{"formula": "IrCuAl2", "sg": "P4/mmm", "xc": "GGA-PBEsol", "formation energy from the elements [eV atom⁻¹]": -0.58}
{"formula": "AlCl3", "case": "Cd substituting for Al in a sheet, 1 in 8", "xc": "GGA-PBE", "substitution energy E_sub [eV]": 3.83}
{"formula": "4H-ZnS", "case": "gallium at the zinc position (GaZn) (site 1 of 2), 1 of 16 replaced", "xc": "PBEsol+D3", "remark": "doubtful: the moment doesn't fit the electron count, so bands are partly filled on this k-mesh", "total spin magnetic moment of the cell [μB]": 0.666, "largest on-site spin moment [μB]": 0.195}
{"formula": "As4S3Se3", "sg": "Cm", "xc": "DFT-LDA", "calculated band gap [eV]": 0.69, "lab value": "As4S3Se3 (amorphous): optical gap 2.0 eV"}
{"formula": "LiBO2", "sg": "P21/c", "xc": "LAK", "calculated band gap [eV]": 6.30, "lab value": "optical gap 7.56 eV (vacuum-UV transmission cutoff)"}
{"formula": "Al1 B1 N2", "case": "2D form", "xc": "GGA-PBE", "electron affinity [eV]": 1.96}
{"formula": "CoNiSi2", "sg": "Pmn21", "case": "(010) surface, 15.4 Å film", "xc": "r²SCAN", "work function [eV]": 5.00}
{"formula": "W", "sg": "Im-3m", "case": "(110) surface, 13.5 Å thick", "xc": "PET-MAD-S 1.6 (machine-learned potential)", "surface energy [J m-2]": 3.51, "lab value": "W (Im-3m): mean surface energy 2.9 J/m² (crystal-vapour)"}